crystal & space group & case & functional & remark & result & experiment \\
\hline
NaLaSnO4 & P4/nmm & - & PBEsol & without LO-TO splitting & ω$_{max}$(Γ) 720 cm⁻¹ & - \\
RbCO3 & R-3c & - & PET-OMat-S (machine-learned potential) & without LO-TO splitting & ω$_{max}$(Γ) 1369 cm⁻¹ & - \\
monoclinic Ag$_{3}$As$_{11}$ & Cm & biaxially strained by -2% in the (001) plane & MACE-MPA-0 (machine-learned potential) & without LO-TO splitting & ω$_{max}$(Γ) 239 cm⁻¹ & - \\
trigonal LaYGa$_{2}$Al$_{2}$ & P$\bar{3}$m1 & - & BLYP & - & density of states within about 0.2 eV of the Fermi energy 0.651 states/eV per atom & - \\
rhombohedral Cs$_{2}$SnTeO$_{6}$ & R3 & - & r2SCAN+D3(BJ) & - & mean high-frequency relative permittivity 3.032; long-wavelength index of refraction (isotropic average) 1.741; Δn (n$_{e}$ − n$_{o}$) -0.106 & - \\
tetragonal MgCdHg$_{2}$S$_{4}$ & I$\bar{4}$2m & - & SOGGA11 & - & volume 27.3 Å^3/atom & - \\
hexagonal MnAgGa & P6$_{3}$/mmc & - & PET-OMat-S (machine-learned potential) & - & lowest q = 0 optical phonon frequency ν$_{opt}$ (minus sign if imaginary) 30.62 cm⁻¹ & - \\
tetragonal In$_{2}$SeCl$_{4}$ & I4/mmm & - & PET-OMat-S (machine-learned potential) & - & enthalpy of formation -0.74 eV per atom & - \\
hexagonal TiRu$_{2}$ & P$\bar{6}$m2 & - & r2SCAN & - & density of states within about 0.2 eV of the Fermi energy 1.141 states/eV per atom; ħω_p (directional average) 4.718 eV; in-plane Drude plasma frequency 5.482 eV; bare c-axis plasma frequency ω$_{p}$,c 2.587 eV; (ρλ)_avg over directions 9.277 10⁻¹⁶ Ω m²; product of resistivity and electron mean free path in the ab plane 7.553 10⁻¹⁶ Ω m² & - \\
tetragonal In$_{3}$O$_{4}$I & P4/mmm & - & LAK & doubtful: it includes the strain energy of another functional's geometry & enthalpy of formation -1.50 eV per atom & - \\
tetragonal Cd$_{2}$SnPbBi$_{4}$ & I$\bar{4}$ & - & r2SCAN & - & enthalpy of formation 0.07 eV per atom & - \\
Rb2TlI3 & Immm & -1.5% biaxial strain in the (001) plane & HSE06 & - & calculated band gap 4.18 eV & - \\
tetragonal AgCdAsO$_{4}$ & I$\bar{4}$ & - & r2SCAN & - & enthalpy of formation -1.11 eV per atom & - \\
tetragonal CuSc$_{2}$ZrO & P4/mmm & - & HISS & - & calculated band gap 0.00 eV & - \\
rhombohedral Ba$_{3}$LaY$_{3}$O$_{9}$ & R3 & - & MGGAC & - & direction-averaged hole mass m$_{h}$ (harmonic mean) 1.722 m₀ & - \\
orthorhombic Pd$_{3}$Cu$_{5}$ & Cmmm & +2.4% uniaxial deformation along [001], cell otherwise fixed & r2SCAN & without LO-TO splitting & ω$_{max}$(Γ) 231 cm⁻¹ & - \\
tetragonal Au$_{2}$Cu$_{3}$ & I4/mmm & under 6 GPa pressure & WC & - & calculated band gap 0.00 eV & - \\
trigonal LaSc$_{5}$N$_{6}$ & P$\bar{3}$m1 & - & PBEsol & - & density of states within about 0.4 eV of the Fermi energy 0.089 states/eV per atom; shear modulus (VRH average) 132.7 GPa; polycrystalline Young's modulus (Hill) 322.8 GPa; C$_{11}$ 352.7 GPa; C$_{12}$ 95.57 GPa; C$_{13}$ 101.7 GPa & - \\
Au2TiAl & Fm-3m & - & HSE06 & without LO-TO splitting & ω$_{max}$(Γ) 230 cm⁻¹ & - \\
rhombohedral MgCd$_{4}$Se$_{2}$Te$_{3}$ & R3m & - & AM05 & - & volume 32.0 Å^3/atom & - \\
hexagonal YAuGa & P6$_{3}$/mmc & - & MACE-MPA-0 (machine-learned potential) & without LO-TO splitting & ω$_{max}$(Γ) 188 cm⁻¹ & - \\
monoclinic CuGaSeS & Cc & - & PET-OMAD-S (machine-learned potential) & - & shear modulus (VRH average) 30.15 GPa; polycrystalline Young's modulus (Hill) 79.69 GPa; highest Γ-point phonon frequency of the simulation cell 331.2 cm⁻¹; enthalpy of mixing ΔH$_{mix}$ from the I$\bar{4}$2d end members CuGaSe$_{2}$ and CuGaS$_{2}$ 3.921 meV/atom; Poisson's ratio ν$_{H}$ in the Hill approximation 0.322; longitudinal sound speed in the polycrystalline material 4.731 km s⁻¹ & - \\
Al5P2AsSb2 & R3m & - & PET-OMat-S (machine-learned potential) & without LO-TO splitting & ω$_{max}$(Γ) 426 cm⁻¹ & - \\
orthorhombic La$_{2}$Al$_{2}$O$_{2}$Se$_{3}$S & Pmc2$_{1}$ & - & r2SCAN+D3(BJ) & - & calculated band gap 1.93 eV & - \\
Heusler ScCu$_{2}$In & Fm$\bar{3}$m & biaxially strained by -2% in the (001) plane & WC & - & density of states within about 0.2 eV of the Fermi energy 0.372 states/eV per atom; mean Fermi velocity ⟨v$_{F}$⟩ 5.841 10⁵ m/s & - \\
trigonal Sr$_{2}$LaFe$_{2}$RuO$_{9}$ & P$\bar{3}$m1 & - & PBEsol & - & density of states within about 0.4 eV of the Fermi energy 0.345 states/eV per atom; degree of spin polarisation around E$_{F}$ -27.62 %; shear modulus (VRH average) 92.38 GPa; polycrystalline Young's modulus (Hill) 237.1 GPa; C$_{11}$ 300.9 GPa; C$_{12}$ 120.2 GPa & - \\
tetragonal Zn$_{2}$SiO$_{4}$ & I$\bar{4}$2m & - & LDA & without LO-TO splitting & ω$_{max}$(Γ) 917 cm⁻¹ & - \\
cubic Sc$_{4}$Sb$_{3}$Se & Pm$\bar{3}$m & - & HSE06 & - & calculated band gap 0.00 eV & - \\
tetragonal Nb$_{2}$RuCo & P4/mmm & - & HISS & - & volume 14.7 Å^3/atom & - \\
tetragonal HfZrRu$_{2}$Sb$_{2}$ & P$\bar{4}$m2 & - & MACE-MPA-0 (machine-learned potential) & - & lowest q = 0 optical phonon frequency ν$_{opt}$ (minus sign if imaginary) 94.50 cm⁻¹ & - \\
orthorhombic LaZn$_{3}$ & Pmmn & keeping the LaAl$_{3}$ lattice & SOGGA & - & density of states within about 0.2 eV of the Fermi energy 0.846 states/eV per atom & - \\
rhombohedral perovskite LaGaO$_{3}$ & - & biaxially strained by +1.2% in the (0001) plane & HSE06 & - & calculated direct band gap 5.319 eV & unstrained LaGaO3 (Pnma): band gap = 4.4 eV \\